{"compound": "Ba3Ti2VO9", "space_group": "C2/m", "method": "r²SCAN+U", "valence-band separation E_v1 − E_v2 within the VBM spin channel [eV]": 0.71}
{"compound": "C14H16N2O3", "space_group": "P-1", "method": "r²SCAN with spin–orbit coupling", "SOC-induced valence-band spin splitting [meV]": 0.00, "α (VB spin splitting) [eV Å]": 0.00, "conduction-band spin splitting [meV]": 0.00, "conduction-band spin-splitting coefficient α [eV Å]": 0.00}
{"compound": "Y2GaSnGe", "space_group": "Pmmn", "method": "DFT (r2SCAN)", "V_zz at the Y nucleus [×10²¹ V/m²]": -1.98, "η of the EFG at Y": 0.96, "V_zz at the Ga nucleus [×10²¹ V/m²]": -7.03, "η of the EFG at Ga": 0.43, "magnitude of the Ga quadrupole coupling constant [MHz]": 29.1, "highest NQR transition frequency for Ga [MHz]": 15.0}
{"compound": "Zn4B6O12Se", "space_group": "I-43m", "method": "DFT (r2SCAN)", "V/N [Å³/atom]": 10, "measured": "volume 9.85 Å³/atom (40 K, diffraction)"}
{"compound": "MnPd3Ga", "space_group": "C2/c", "method": "DFT (r2SCAN)", "density of states at the Fermi level [per eV per atom]": 0.33}
{"compound": "Ni4Se3S", "space_group": "Pmn21", "method": "DFT (r2SCAN)", "Ni 3d orbital occupancy per atom": 8.7, "nickel 3d band centre (filled states only, Fermi level at zero) [eV]": -2.20, "Se 4p orbital occupancy per atom": 4.5, "selenium 4p band centre (filled states only, Fermi level at zero) [eV]": -4.14, "S 3p orbital occupancy per atom": 4.5, "sulfur 3p band centre (filled states only, Fermi level at zero) [eV]": -5.10}
{"compound": "Y2Ni3RhSi4", "space_group": "P-4m2", "method": "DFT (r2SCAN)", "interband imaginary permittivity ε″ at 0.5 eV": 35, "interband imaginary permittivity ε″ at 0.75 eV": 31, "interband imaginary permittivity ε″ at 1 eV": 26, "interband imaginary permittivity ε″ at 1.25 eV": 22, "interband imaginary permittivity ε″ at 1.5 eV": 19, "interband imaginary permittivity ε″ at 2 eV": 14}
{"compound": "Ca2Ag3InGa4", "space_group": "P-4m2", "method": "DFT (r2SCAN)", "K_0 [GPa]": 65}
{"compound": "Ta2NiIr", "space_group": "P4/mmm", "method": "DFT (r2SCAN)", "partial DOS of Ta 5d states at E_F per eV and Ta atom": 0.83, "partial DOS of Ni 3d states at E_F per eV and Ni atom": 0.51, "partial DOS of Ir 5d states at E_F per eV and Ir atom": 0.38}
{"compound": "TaMnIr2", "space_group": "I4/mmm", "method": "DFT (r2SCAN)", "V/N [Å³/atom]": 15}
{"compound": "Pd3SbO8", "space_group": "R-3m", "method": "DFT (r2SCAN)", "formation energy [eV atom⁻¹]": -0.7}
{"compound": "CaLa4Al5", "space_group": "P4/mmm", "method": "DFT (r2SCAN)", "elastic stiffness C11 [GPa]": 63.7, "elastic stiffness C12 [GPa]": 32.3, "elastic stiffness C13 [GPa]": 47.6, "elastic stiffness C33 [GPa]": 55.5, "elastic stiffness C44 [GPa]": 48.2, "elastic stiffness C66 [GPa]": 54.8}
{"compound": "Tl2CdGeTe4", "space_group": "I-42m", "method": "hybrid DFT (HSE06)", "calculated E_g^dir [eV]": 0.76, "bandgap calculated with spin–orbit coupling (SOC) [eV]": 0.59, "calculated minimum direct band gap with spin-orbit coupling [eV]": 0.63}
{"compound": "CaMnIn5", "space_group": "P4/mmm", "method": "DFT (r2SCAN)", "R(450 nm) [%]": 70, "R(550 nm) [%]": 71, "R(633 nm) [%]": 69, "R(650 nm) [%]": 68}
{"compound": "Cs2FeVS4", "space_group": "Fddd", "method": "r²SCAN+rVV10", "Cs 5p orbital occupancy per atom": 6.0, "DOS-weighted average of E − E_VBM over occupied Cs 5p states [eV]": -8.36, "Fe 3d orbital occupancy per atom": 6.4, "DOS-weighted average of E − E_VBM over occupied Fe 3d states [eV]": -2.63, "V 3d orbital occupancy per atom": 3.8, "DOS-weighted average of E − E_VBM over occupied V 3d states [eV]": -2.48}
{"compound": "Cs2HgSn3S8", "space_group": "P212121", "method": "r²SCAN+rVV10", "effective mass of electrons [m_e]": 0.33}